Computed values

LiFeN [P6_3mc] was studied in PBEsol, where its a equals 2.934 Å, its c-axis length equals 8.417 Å, its ρ equals 4.064 g cm⁻³, its mean NN distance equals 1.916 Å and its closest atom–atom distance equals 1.759 Å.
Substitutional C on the N site (C_{N}) in ScN [I4/mmm] (-1% (001) epitaxial strain, dopant fraction 1/16) was studied in PBEsol, where its a equals 3.126 Å, its c-axis length equals 4.517 Å, its mean distance between the dopant and its 6 nearest neighbours equals 2.243 Å and its ΔV_atom/V_atom equals 0.404 %.
As measured, KAlF4 (P4/mbm) has a = 5.042, c = 6.156 Å (diffraction). KAlF4 [P4/mbm] was studied in PBEsol, where its a equals 5.044 Å, its c-axis length equals 6.185 Å, its ρ equals 2.999 g cm⁻³, its mean NN distance equals 1.972 Å and its average distance between K and its 8 nearest neighbours equals 2.844 Å.
Substitutional Zr on the vanadium site (Zr_{V}) (5-fold site) in BiVC2 [P3m1] (12.5% Zr doping) was studied in PBE+D3(BJ), where its a equals 3.494 Å, its c-axis length equals 11.96 Å, its mean distance between the dopant and its 5 nearest neighbours equals 2.211 Å and its ΔV_atom/V_atom equals 2.821 %.
Al8C3Si3 [P1] was studied in PBEsol, where its a equals 3.485 Å, its cell length b equals 6.253 Å and its c-axis length equals 9.752 Å.
Within PBEsol, substitutional As on the Se site (As_{Se}) in PtSeTe [P3m1] (sublattice concentration 1/9) is found to have an a of 3.912 Å, a c-axis length of 4.923 Å, a mean distance between the dopant and its 3 nearest neighbours of 2.561 Å and a ΔV_atom/V_atom of -0.664 %.
Within PBE, Mg2Zn5O7 [R3m] is found to have an a of 3.272 Å and a c-axis length of 55.87 Å.
Measurements on GeSe (orthorhombic, Pnma) find a density of 5.529 g/cm³. Within rev-vdW-DF2, GeSe [I4/mmm] is found to have an a of 3.977 Å, a c-axis length of 5.602 Å, a ρ of 5.684 g cm⁻³, a mean NN distance of 2.801 Å and an average distance between Ge and its 6 nearest neighbours of 2.808 Å.
Within PBE, Zn substituting for Ni in FeCo2Ni [P4/mmm] (12.5% Zn) is found to have an a of 3.540 Å, a c-axis length of 3.560 Å, a mean distance between the dopant and its 12 nearest neighbours of 2.534 Å and a ΔV_atom/V_atom of 0.688 %.
Within PBE+D3(BJ), substitutional Br on the Te site (Br_{Te}) in Ga4TeSe2S [P3m1] (sublattice concentration 1/4) is found to have an a of 3.809 Å, a c-axis length of 16.00 Å and a ΔV_atom/V_atom of -0.978 %.
Experimentally, HfO2 (phase not stated) has a density of 10.2 g/cm³. HfO2 [Pca21] was studied in PBE, where its a equals 5.287 Å, its cell length b equals 5.073 Å, its c-axis length equals 5.101 Å, its ρ equals 10.22 g cm⁻³, its mean NN distance equals 2.082 Å and its closest atom–atom distance equals 2.054 Å.
Within LDA, substitutional Cu on the Au site (Cu_{Au}) in δ-AuSn (12.5% Cu doping) is found to have an a of 4.276 Å, a c-axis length of 5.430 Å, a mean distance between the dopant and its 8 nearest neighbours of 2.720 Å and a ΔV_atom/V_atom of -2.381 %.
Within PBE, a Ga substitutional (Ga_{Au}) in face-centered cubic Au (3.7% Ga doping) is found to have an a of 4.154 Å, a mean distance between the dopant and its 12 nearest neighbours of 2.914 Å and a ΔV_atom/V_atom of -0.167 %.
Li3NbS4 [P-43m] was studied in r2SCAN, where its a equals 6.065 Å.
ordered Ge0.5Si0.5O2 [P-42_1m] was studied in PBE, where its a equals 4.354 Å, its c-axis length equals 5.611 Å, its ρ equals 5.141 g cm⁻³, its mean NN distance equals 1.804 Å and its closest atom–atom distance equals 1.787 Å.
Nb3VC2 [P3m1] was studied in PBE, where its a equals 3.092 Å, its c-axis length equals 9.717 Å, its ρ equals 7.301 g cm⁻³, its mean NN distance equals 2.149 Å and its closest atom–atom distance equals 2.074 Å.
Within PBEsol, Cd substituting for Mg in MgZn3O4 [P3m1] (1 in 4) is found to have an a of 3.269 Å, a c-axis length of 10.46 Å, a mean distance between the dopant and its 4 nearest neighbours of 2.154 Å and a ΔV_atom/V_atom of 2.055 %.
TaCu [R-3m] was studied in PBEsol, where its a equals 2.754 Å, its c-axis length equals 13.65 Å, its ρ equals 13.58 g cm⁻³, its mean NN distance equals 2.754 Å and its closest atom–atom distance equals 2.754 Å.
Within r2SCAN, substitutional I on the Cl site (I_{Cl}) in Na6O2BrCl [Fm-3m] (sublattice concentration 1/4) is found to have an a of 9.040 Å, a mean distance between the dopant and its 12 nearest neighbours of 3.253 Å and a ΔV_atom/V_atom of 1.619 %.
Within r2SCAN, substitutional Al on the Si site (Al_{Si}) (site 2 of 3) in ordered Si0.5Sn0.5 [P3m1] (16.7% Al doping) is found to have an a of 4.252 Å, a c-axis length of 10.57 Å, a mean distance between the dopant and its 4 nearest neighbours of 2.681 Å and a ΔV_atom/V_atom of 1.609 %.
Within PBE, Zn2HfSnO6 [R3] is found to have an a of 5.337 Å and a c-axis length of 14.37 Å.
Substitutional Fe on the Cr site (Fe_{Cr}) in TiCrN2 [P4/mmm] (sublattice concentration 1/8) was studied in r2SCAN, where its a equals 2.978 Å, its c-axis length equals 4.184 Å, its mean distance between the dopant and its 6 nearest neighbours equals 2.149 Å and its ΔV_atom/V_atom equals 0.029 %.
Within PBEsol, AgCu2Al3O6 [C2/m] is found to have an a of 14.22 Å, a cell length b of 2.860 Å, a c-axis length of 6.671 Å, a ρ of 5.559 g cm⁻³, a mean NN distance of 1.887 Å and a β (conventional cell) of 114.9 deg.
Substitutional Ge on the Ga site (Ge_{Ga}) (next to 1 Ga and 3 S) in InGa3Se2S2 [P3m1] (16.7% Ge doping) was studied in PBE+D3(BJ), where its a equals 3.793 Å, its c-axis length equals 15.78 Å, its mean distance between the dopant and its 4 nearest neighbours equals 2.419 Å and its ΔV_atom/V_atom equals 1.218 %.